Computed values

* InGaAl2N4 (P-42m), at 7.5 GPa: HSE06 calculated smallest direct gap 3.242 eV
* Pb2HfTiO6 (P4/mmm), at 20 GPa: r2SCAN calculated smallest direct gap 1.921 eV
* TaNbO5 (Cmcm): HSE06 calculated smallest direct gap 2.679 eV
* beta-tin monoselenide, +1.5% biaxial strain in the (010) plane, other dimensions held: rev-vdW-DF2 calculated smallest direct gap 0.394 eV [measured: unstrained SnSe (orthorhombic (GeS-type, Pnma)): smallest direct gap = 1.07 eV (single crystal, 20 K, photoreflectance)]